{"compound": "V2La3N6", "space_group": "I4/mmm, tetragonal", "method": "r²SCAN", "electron-phonon resistivity at 300 K [μΩ cm]": 73.0}
{"compound": "Ti6O", "space_group": "P-31c", "method": "r²SCAN", "electron-phonon resistivity at 300 K [μΩ cm]": 95.0}
{"compound": "Sn2La", "space_group": "Cmmm, orthorhombic", "method": "PBEsol + spin-orbit coupling", "electron-phonon resistivity at 300 K [μΩ cm]": 37.0}
{"compound": "TiAu3Te4", "space_group": "P-43m, cubic", "method": "PBEsol + spin-orbit coupling", "electron-phonon resistivity at 300 K [μΩ cm]": 110.0}
{"compound": "Sc3InO", "space_group": "Pm-3m", "method": "r²SCAN", "electron-phonon resistivity at 300 K [μΩ cm]": 33.0}
{"compound": "Cu4ScSi2", "space_group": "P4_2/mnm, tetragonal", "method": "r²SCAN", "electron-phonon resistivity at 300 K [μΩ cm]": 25.0}
{"compound": "Pd3NiSi4", "space_group": "P2_1/m, monoclinic", "method": "r²SCAN", "electron-phonon resistivity at 300 K [μΩ cm]": 17.0}
{"compound": "Au2Y", "space_group": "I4/mmm, tetragonal", "method": "PBEsol + spin-orbit coupling", "electron-phonon resistivity at 300 K [μΩ cm]": 12.0}
{"compound": "Al8Cu4Pr", "space_group": "I4/mmm, tetragonal", "method": "r²SCAN", "electron-phonon resistivity at 300 K [μΩ cm]": 14.0}
{"compound": "Sn2Ag2Ca2Ba", "space_group": "R-3m, rhombohedral", "method": "PBEsol + spin-orbit coupling", "electron-phonon resistivity at 300 K [μΩ cm]": 60.0}
{"compound": "ScS", "space_group": "P6_3/mmc, hexagonal", "method": "r²SCAN", "electron-phonon resistivity at 300 K [μΩ cm]": 47.0, "measured": "ScS (Fm-3m): resistivity = 20 μΩ cm (300 K)"}
{"compound": "WGe2", "space_group": "I4/mmm, tetragonal", "method": "r²SCAN", "electron-phonon resistivity at 300 K [μΩ cm]": 27.0}
{"compound": "InCu2La2", "space_group": "P4/mbm, tetragonal", "method": "r²SCAN", "electron-phonon resistivity at 300 K [μΩ cm]": 78.0}
{"compound": "antiperovskite CdNi3N", "method": "r²SCAN", "electron-phonon resistivity at 300 K [μΩ cm]": 40.0}
{"compound": "AlHf4As", "space_group": "I422, tetragonal", "method": "r²SCAN", "electron-phonon resistivity at 300 K [μΩ cm]": 32.0}
{"compound": "Fe5SiB2", "space_group": "I4/mcm, tetragonal", "method": "GGA-PBEsol", "electron-phonon resistivity at 300 K [μΩ cm]": 69.0, "measured": "resistivity = 120 μΩ cm (polycrystal, 295 K)"}
{"compound": "La4As3", "space_group": "I-43d, cubic", "method": "r²SCAN", "electron-phonon resistivity at 300 K [μΩ cm]": 230.0}
{"compound": "Rh3La", "space_group": "R-3m, rhombohedral", "method": "r²SCAN", "electron-phonon resistivity at 300 K [μΩ cm]": 92.0}
{"compound": "Mn2LaSi2", "space_group": "I4/mmm, tetragonal", "method": "GGA-PBEsol", "electron-phonon resistivity at 300 K [μΩ cm]": 270.0}
{"compound": "ScGe", "space_group": "Cmcm, orthorhombic", "method": "r²SCAN", "electron-phonon resistivity at 300 K [μΩ cm]": 22.0}
{"compound": "Y3RhZn2", "space_group": "Cmmm", "method": "r²SCAN", "electron-phonon resistivity at 300 K [μΩ cm]": 41.0}
{"compound": "Ni4HoAs2", "space_group": "P4_2/mnm, tetragonal", "method": "r²SCAN", "electron-phonon resistivity at 300 K [μΩ cm]": 39.0}
{"compound": "Au4PdLa", "space_group": "P-6m2, hexagonal", "method": "PBEsol + spin-orbit coupling", "electron-phonon resistivity at 300 K [μΩ cm]": 29.0}
{"compound": "Pt2LaSrAs2", "space_group": "P-3m1, trigonal", "method": "PBEsol + spin-orbit coupling", "electron-phonon resistivity at 300 K [μΩ cm]": 32.0}
{"compound": "SnTi2C MAX phase", "space_group": "P6_3/mmc, hexagonal", "method": "r²SCAN", "electron-phonon resistivity at 300 K [μΩ cm]": 14.0}
{"compound": "Au2SrSi2", "space_group": "I4/mmm, tetragonal", "method": "PBEsol + spin-orbit coupling", "electron-phonon resistivity at 300 K [μΩ cm]": 17.0}
{"compound": "Al3CuNd", "space_group": "I4mm, tetragonal", "method": "r²SCAN", "electron-phonon resistivity at 300 K [μΩ cm]": 12.0}
{"compound": "TaTi7N8", "space_group": "Fm-3m, cubic", "method": "PBEsol + spin-orbit coupling", "electron-phonon resistivity at 300 K [μΩ cm]": 18.0}
{"compound": "Al5InLa5", "space_group": "P-6m2, hexagonal", "method": "r²SCAN", "electron-phonon resistivity at 300 K [μΩ cm]": 140.0}
{"compound": "Ti4AuInN2", "space_group": "P-6m2", "method": "r²SCAN", "electron-phonon resistivity at 300 K [μΩ cm]": 38.0}
{"compound": "Sn2IrCa", "space_group": "Cmcm, orthorhombic", "method": "PBEsol + spin-orbit coupling", "electron-phonon resistivity at 300 K [μΩ cm]": 27.0}
{"compound": "CoIn3", "space_group": "P42/mnm", "method": "r²SCAN", "electron-phonon resistivity at 300 K [μΩ cm]": 44.0}